DFT results

Cu2Nb (P6/mmm) was studied in WC, where its atomic volume equals 13 Å^3/atom.

Within DFT (PBEsol), In4Al2As3Bi3 (P3m1) (remark: without LO-TO splitting) is found to have a highest-frequency Γ mode without LO–TO splitting of 274 cm^-1.

WHfSc2O (P4/mmm) was studied in r2SCAN meta-GGA, where its D(E) averaged from about 0.2 eV below to about 0.2 eV above E_F equals 0.517 states/eV per atom.

Within HSE06+D3(BJ), Pt2Ti2S3Se5 (Pm) is found to have a ΔH_f of -0.9 eV per atom.

Within PBE0, KNCO (R3m) is found to have a theoretical min. direct gap of 6.769 eV.

MnRuNiAl (F-43m) was studied in HSE06 hybrid DFT (remark: without LO-TO splitting), where its highest-frequency Γ mode without LO–TO splitting equals 301 cm^-1.

Within PBEsol+SOC, InAuRa2O4 (P4/mmm) (+1.5% biaxial strain parallel to (110)) is found to have an atomic volume of 19 Å^3/atom.

Within HSE06 hybrid DFT, Ga3V2Nb (C2/m) (remark: without LO-TO splitting) is found to have a highest-frequency Γ mode without LO–TO splitting of 296 cm^-1.

Ag5MgSr (I-4m2) ([001] axis strained by +1.5%, remaining dimensions unchanged) was studied in optB88-vdW, where its D(E) averaged from about 0.2 eV below to about 0.2 eV above E_F equals 0.382 states/eV per atom.

Within DFT (PBEsol), MgCd3Se2S2 (Cmm2) is found to have a K_0 of 55 GPa.

NaLi2H3I2ClBr3 (P1) was studied in PET-OMat-S+D3(BJ) (machine-learned potential), where its Hill shear modulus equals 3.91 GPa, its aggregate Young's modulus Y (VRH) equals 10.50 GPa, its maximum phonon frequency at Γ (simulation cell) equals 2490 cm^-1, its Hill-averaged Poisson ratio equals 0.343, its v_L (polycrystal) equals 2.323 km s⁻¹ and its polycrystalline transverse sound velocity equals 1.135 km s⁻¹.

Ag3TiF7 (R3m) (-2% uniaxial strain along [11-20]) was studied in HSE06 hybrid DFT, where its theoretical min. direct gap equals 3.438 eV.

Within vdW-DF3-opt2, AuLi2Br (Fm-3m) is found to have a min. optical phonon freq. at Γ (imag. as negative) of 56.21 cm^-1.

ZrSHCl (R3m) (+2.4% uniaxial deformation along [1-100]) was studied in rVV10, where its atomic volume equals 18 Å^3/atom.

Within r2SCAN meta-GGA, HgTi2I4 (C2/m) is found to have an atomic volume of 36 Å^3/atom.

Within rVV10, In2Si4O11 (P-1) is found to have an electron effective mass of 0.55 m₀.

Within DFT (PBEsol), Pb4SnTe5 (C2/m) is found to have a min. optical phonon freq. at Γ (imag. as negative) of 37.89 cm^-1, an orientation-averaged phonon thermal conductivity at 300 K of 1.875 W/(m·K) and a direction-averaged lattice contribution to the thermal conductivity at 300 K with every element isotopically pure of 1.880 W/(m·K). Experiment gives Pb0.8Sn0.2Te (alloy, Fm-3m) a thermal conductivity of 0.92 W/(m K) (295 K, less the electrons' part).

Within AM05, Ti4O5 (I4/m) is found to have a D(E) averaged from about 0.2 eV below to about 0.2 eV above E_F of 0.454 states/eV per atom.

Within rVV10, 3R graphite (C) (+2% uniaxial deformation along [11-20]) is found to have a min. optical phonon freq. at Γ (imag. as negative) of 859.3 cm^-1.

Within SevenNet-0 (machine-learned potential), ordered Sr0.75Ca0.25H2 (I4/mmm) is found to have a Hill shear modulus of 22.85 GPa, an aggregate Young's modulus Y (VRH) of 56.23 GPa, an elastic stiffness c11 of 64.82 GPa, an elastic stiffness c12 of 20.06 GPa, an elastic stiffness c13 of 19.85 GPa and an elastic stiffness c33 of 63.78 GPa.

BiSAt (P21/m) was studied in r2SCAN+D3(BJ), where its min. optical phonon freq. at Γ (imag. as negative) equals 38.07 cm^-1.

Within HISS, CuCd2Ti6 (Fmmm) (+1.5% uniaxial deformation along [010]) is found to have a theoretical bandgap of 0.0 eV.

Within DFT (PBEsol), SnZrHfBa3O9 (P3m1) (remark: without LO-TO splitting) is found to have a highest-frequency Γ mode without LO–TO splitting of 786 cm^-1.

SnHfSe4 (C2/m) was studied in PBEsol+SOC, where its D(E) averaged from about 0.2 eV below to about 0.2 eV above E_F equals 0.239 states/eV per atom.

r-BN (R3m) ([11-20] axis strained by +3%, remaining dimensions unchanged) was studied in HSE06 hybrid DFT, where its theoretical min. direct gap equals 5.975 eV. In the lab, BN (hexagonal layered, P63/mmc) shows a smallest direct gap of 6.36 eV (film, 300 K, photocurrent excitation spectroscopy).

Within HSE06 hybrid DFT, SnPtZr (F-43m) ([001] axis strained by +3%, remaining dimensions unchanged) is found to have a theoretical bandgap of 1.2 eV.

Within r2SCAN+D3(BJ), SnCdAu2S3Se (Cm) (remark: doubtful: it includes the strain energy of another functional's geometry) is found to have a ΔH_f of -0.3 eV per atom.

Within r2SCAN meta-GGA, Sr2AgAuO4 (C2/m) (-0.5% biaxial strain in the (100) plane) is found to have an E(ε) − E(0) of 0.333 meV per atom and an average in-plane stress (σ_xx + σ_yy)/2 (tensile > 0) of -0.675 GPa.

Within HSE06 hybrid DFT, GaRhCa (P4/nmm) is found to have a theoretical bandgap of 0.0 eV.

Al4W2Nb5Ti (I4mm) (shear strain of +1.2% between the [110] and [001] directions) was studied in r2SCAN meta-GGA (remark: without LO-TO splitting), where its highest-frequency Γ mode without LO–TO splitting equals 336 cm^-1.

Sr2NF (R-3m) was studied in PET-MAD-S 1.6 (machine-learned potential), where its atomic volume equals 19 Å^3/atom.

Within SevenNet-0 (machine-learned potential), Ga2Fe2Si (C2/m) is found to have a maximum phonon frequency at Γ (simulation cell) of 327.0 cm^-1.